First-principles data

The point defect As_Se in ZnCdSSe (space group Pmn21, #31) (1 in 8) was studied in r²SCAN, where its ΔE_sub equals 2.39 eV. Within r²SCAN, the (100) surface of TaMo6 (space group I4/mmm) (6.3 Å film) (remark: doubtful: the cells may differ in a second way, such as a distortion that only some of them made, so their differences needn't come from the stated change) is found to have a surface energy γ of 3.55 J m⁻². Within r²SCAN, the neutral point defect La_Al in Al2La6O (space group Fm-3m, #225) (36-atom cell, from the pure elements) is found to have an E_form of 1.83 eV. Within DFT-LDA, AlGa3P2NAs (space group Pm, #6) is found to have a Ga3AlP3As–Ga3AlN3As mixing energy (Pm endmembers as reference) of 103.3 meV per atom. Within SCAN+rVV10, the (110) face of germanium ditelluride (GeTe2) (space group I-42d, #122) (20.5 Å film) is found to have a VBM depth below vacuum of 5.01 eV. Nb4Ga2BC (space group P-31m) was studied in optB88-vdW (remark: doubtful: it includes the strain energy of another functional's geometry), where its Nb2GaC–Nb2GaB mixing energy (P63/mmc endmembers as reference) equals -14.40 meV per atom. Pb6YSr (space group Fm-3m, #225) was studied in optB88-vdW (remark: doubtful), where its density of states N(E) averaged over approximately E_F ± 0.4 eV equals 0.432 states/eV per atom. Within DFT-LDA, the point defect N_S (next to 2 Mo and 1 Nb) in Mo3NbS3Se5 (space group Cm, #8) (1 in 6) (remark: doubtful: it includes the strain energy of another functional's geometry) is found to have a ΔE_sub of 1.22 eV. Measurements on undoped Ca3V2O8 (R3c) find an optical gap of 3.55 eV (powder, UV-vis diffuse reflectance onset). Te substituting for Ca (site 2 of 2) in Ca3V2O8 (space group C2/m) (1 in 12) was studied in DSH, where its calculated widest DOS gap near the Fermi level E_F equals 3.191 eV, its calculated energy gap between occupied and unoccupied states equals 3.191 eV and its total spin moment m_s of the cell equals 2 μ_B. Within r²SCAN, the (100) surface of CuNiO2 (space group C2/m) (4.8 Å film) (remark: doubtful) is found to have an E_vac − E_CBM of 4.53 eV. Within r²SCAN, the (10-10) face of AlCo3Nb2 (space group P63/mmc, #194) (12.6 Å film) is found to have a mean nearest-neighbour distance of 2.420 Å, a film thickness t from the outermost nuclear positions of 11.31 Å and a separation of the closest pair of atoms of 2.163 Å. Within HSE, a (100)-oriented film of RhPtLaGe2 (about 8 Å thick (on the ordered crystal's own axes), with Ru for the outermost Pt) is found to have a WF of 3.90 eV. Within r2SCAN+SOC, the (11-20) face of Cu2Nb (space group P6/mmm, #191) (6.4 Å film) is found to have a density of states N(E) averaged over approximately E_F ± 0.2 eV of 0.803 states/eV per atom. Within GGA-PBEsol, the point defect Ag_Nb in Nb3S4 (space group P63/m, #176) (1 in 12) is found to have a ΔE_sub of 3.26 eV. The (010) face of AlInSe2 (space group P-1, #2) (15.1 Å film) was studied in HISS, where its calculated band gap equals 1.50 eV. The neutral point defect V_Sn in SnPdS (space group P213, #198) (24-atom cell, from the pure elements) was studied in SOGGA, where its E_form equals 3.19 eV. Within DFT-LDA, the (11-20) face of Zn4BeS3Te2 (space group R3m, #160) (5.9 Å film) is found to have an E_vac − E_CBM of 4.05 eV. Within HSE, Mg2MnSe3 (space group Imm2) (remark: not the ground state) is found to have an average volume per atom of 26.2 Å³/atom. Na2FrAsS4 (space group I-42m, #121) was studied in HSE, where its calculated E_g (direct) equals 3.387 eV and its orientationally averaged effective hole mass (harmonic average) equals 1.397 m₀. Within MACE-MPA-0 (machine-learned potential), the (110) surface of HfTiTaPd (space group P4mm) (11.4 Å film) is found to have a surface energy γ of 1.72 J m⁻². ZrHf3MgN5 (space group Cm, #8) was studied in GGA-PBEsol, where its average volume per atom equals 11.2 Å³/atom. The point defect Mn_Mo in monoclinic zinc molybdate (1 in 4) was studied in r2SCAN+rVV10, where its ΔE_sub equals 4.28 eV. The (100) face of GaZn2Ti3 (space group Cmmm, #65) (4.0 Å film) was studied in GGA-PBEsol, where its WF equals 3.91 eV. The (100) face of WTa2Zr2C5 (space group C2/m, #12) (4.6 Å film) was studied in HSE, where its density of states N(E) averaged over approximately E_F ± 0.2 eV equals 0.365 states/eV per atom.